Calculated properties

crystal & space group & case & measured & functional & remark & result \\
\hline
E-phase TiNiSi(010) surface & - & 3.6 Å film & - & MACE-MPA-0 (machine-learned potential) & - & surface energy γ 2.25 J/m^2 \\
CsCl-type RuAl & - & neutral boron at an interstitial site, 32-atom cell, Al-rich & - & PBEsol & - & formation energy 0.92 eV \\
TlI & I4/mmm, #139 & neutral vacancy on the thallium sublattice, under +1% of biaxial strain in the (001) plane, 32-atom cell, I-rich & - & PET-OMat-S (machine-learned potential) & - & formation energy -0.18 eV \\
sinoite (Si₂N₂O) & - & - & volume 11.76 Å³/atom (diffraction) & PET-OMAD-S (machine-learned potential) & - & cell volume per atom 12.0 Å³ per atom \\
Sr2SeS & P4/mmm & - & - & PBE & - & orientationally averaged electronic relative permittivity ε_r,∞ 4.917; directionally averaged long-wavelength refractive index 2.217; optical birefringence (extraordinary minus ordinary) -0.003 \\
HfTiS2Se2 & Pm & Bi substituting for Se (next to 1 Hf and 2 Ti), 1 in 8 & - & PBE+D3(BJ) & - & unit-cell parameter a 5.955 Å; lattice parameter b 3.522 Å; lattice constant c 6.156 Å; avg. dopant–NN distance (3 neighbors) 3.016 Å; relative change in volume per atom 1.222 % \\
MgHgZn₃S₅ & R3m, #160 & - & - & PBE+D3 & doubtful: it includes the strain energy of another functional's geometry & heat of formation -0.82 eV atom⁻¹ \\
Nb2WMoS8 & Pmm2 & Ta substituting for Mo, 1 in 4 & - & LDA & doubtful & density of states within about 0.4 eV of the Fermi energy 0.464 states/eV per atom \\
Mn & Fm3̄m, #225 & nickel at a substitutional site, 1 in 27 & - & PBEsol & doubtful & substitution energy E_sub 0.00 eV \\
Lu₄Al₃GaO₁₂ & R3, #146 & - & - & MACE-MPA-0 (machine-learned potential) & - & bulk elastic modulus 185 GPa \\
Rh₂Co₇Ag₃ & P3m1, #156 & - & - & PBE & - & density of states within about 0.4 eV of the Fermi energy 0.982 states/eV per atom; DOS spin polarization near E_F -44.13 %; maximum atom-resolved spin moment 1.828 μB \\
rock-salt CaO & Fm-3m & (110) surface, 6.8 Å film & CaO (Fm-3m): mean surface energy 1.31 J/m² (heat of solution) & PBE & - & surface energy γ 1.40 J/m^2 \\
alpha-YAl₃ & - & gallium incorporated on the aluminum sublattice, 1 in 18 & - & PBEsol & - & substitution energy E_sub -0.21 eV \\
Ti2AlGaO6 & R3 & - & - & PBEsol & - & density of states within about 0.4 eV of the Fermi energy 0.499 states/eV per atom; DOS spin polarization near E_F 95.29 %; maximum atom-resolved spin moment 0.672 μB; mixing energy relative to TiAlO₃ and TiGaO₃ in the R3c structure 3.180 meV/atom \\
Pb₅S₃SeTe(112̄0) surface & R3m, #160 & 6.4 Å film & - & PBEsol & - & calculated bandgap 0.56 eV \\
MgZn₅O₆ & P3m1, #156 & neutral vacancy on the zinc sublattice (site 5 of 5), 36-atom cell & - & r2SCAN & - & average nearest-neighbor outward relaxation at the defect site 0.290 Å; maximum host-atom displacement 0.323 Å \\
alpha-KHF₂(100) surface & - & 13.7 Å film & - & LDA & - & surface energy γ 0.36 J/m^2 \\
Nb₃CN₂(010) surface & Immm, #71 & 6.6 Å film & - & PBEsol & - & density of states within about 0.2 eV of the Fermi energy 0.610 states/eV per atom \\
Ca₈P₂SbAsI₄ & P1̄, #2 & - & - & PBE+D3(BJ) & - & cell volume per atom 30.2 Å³ per atom \\
clinopyroxene MgGeO₃ & C2/c, #15 & - & MgGeO3 (Pbca): optical gap 5.68 eV (polycrystal, 295 K, diffuse reflectance) & HSE06@PBE & - & calculated bandgap 4.32 eV \\
Hf₃ZrN₄ & Imm2, #44 & - & - & PBE & - & density of states within about 0.4 eV of the Fermi energy 0.237 states/eV per atom \\
TiW & Cmmm & - & - & PBEsol & - & density of states within about 0.4 eV of the Fermi energy 1.240 states/eV per atom \\
GeBiTe₂(110) surface & P2/m, #10 & 6.2 Å film & - & PBE & doubtful & density of states within about 0.2 eV of the Fermi energy 0.190 states/eV per atom \\
HfZrSiGeO₈ & I4̄m2, #119 & - & - & MS2 & doubtful: it includes the strain energy of another functional's geometry & mixing energy relative to HfZrSi₂O₈ and HfZrGe₂O₈ in the I4̄m2 structure 7.628 meV/atom \\
HfTiO₄(010) surface & P2₁/m, #11 & 5.8 Å film & - & r2SCAN & - & ionization energy 7.93 eV \\
HgMg₃S₂Se₂(112̄0) surface & P3m1, #156 & 8.3 Å film & - & r²SCAN+D3(BJ) & - & ionization energy 6.28 eV \\
beta-Si3N4 & P63/m & (0001) surface, 4.4 Å film & - & HSE06@PBE & - & ionization energy 6.75 eV \\
TiVGeSi₃(100) surface & C2, #5 & 6.2 Å film & - & PBE & - & density of states within about 0.2 eV of the Fermi energy 0.682 states/eV per atom \\
YSc₃AlN₅ & Imm2, #44 & carbon incorporated on the nitrogen sublattice (site 2 of 5), 10% C & - & PBEsol & doubtful: the moment doesn't fit the electron count, so bands are partly filled on this k-mesh & net magnetic moment of the simulation cell (spin only) 0.603 μB; maximum atom-resolved spin moment 0.177 μB \\
AlSb(110) surface & - & 6.5 Å film & electron affinity 3.65 eV (single crystal, (110) face, photoelectric threshold minus gap) & vdW-DF-C09 & - & electron affinity 4.75 eV \\
Zn₃S₂Se(010) surface & Imm2, #44 & 11.6 Å film & - & HSE06@PBE & - & ionization energy 6.51 eV \\
Ba₂CuO₃(010) surface & Immm, #71 & 4.1 Å film & - & PBE+D3(BJ) & doubtful: it includes the strain energy of another functional's geometry & surface energy γ 0.83 J/m^2 \\